At the TASK level, GaAlO3 (space group R3m) (-1.6% biaxial strain in the (11-20) plane) shows a mh* (harmonic average over directions) of 0.849 m_0.
According to SCAN, Ti4Sn2CN (space group P-3m1) has a D(E) averaged from about 0.2 eV below to about 0.2 eV above EF of 0.567 states/eV per atom.
According to PBEsol+D3, hexagonal BSbO4 (space group P6422) has a formation energy per atom of -1.4 eV atom⁻¹.
According to GGA-PBE, HfMoN2 (space group P-6m2) (remark: without LO-TO splitting) has a maximum zone-center phonon frequency (no LO-TO splitting) of 494 cm^-1.
According to r²SCAN, Hf3N2O3 (space group Cmcm) (-2.25% uniaxial strain along [100]) has a volume of 14 Å³/atom.
When unstrained SiC (P63mc) is measured, the volume is 10.34 Å³/atom (diffraction). According to PET-OMAD-S (machine-learned potential), wurtzite SiC ((0001) in-plane biaxial strain of -1%) has a volume of 10 Å³/atom.
According to GGA-PBEsol, a 2D sheet of GeSe (uniaxially strained in-plane by -0.8%, normal to a shortest lattice vector) (remark: doubtful) has a mh* (harmonic average over directions) of 1.583 m_0.
According to r²SCAN, LaSbSc2O6 (space group R32) (at 4 GPa) has a volume change of -2.419 %.
According to GGA-PBEsol, hexagonal Ru2P3 (space group P63/mmc) has a bulk modulus of 169 GPa.
According to GGA-PBEsol, rhombohedral ZrTaW2N4 (space group R-3m) has a formation energy per atom of -0.7 eV atom⁻¹.
At the MACE-MPA-0 (machine-learned potential) level, 3R-MoSSe (space group R3m) (remark: doubtful: it includes the strain energy of another functional's geometry) shows a formation energy per atom of -0.7 eV atom⁻¹.
According to SevenNet-0 (machine-learned potential), tetragonal Pb2HfSnO6 (space group P4/m) ((001) in-plane biaxial strain of -0.75%) has a total energy per atom referenced to zero strain of 1.286 meV atom⁻¹ and a ⟨σ∥⟩ (tension positive) of -1.954 GPa.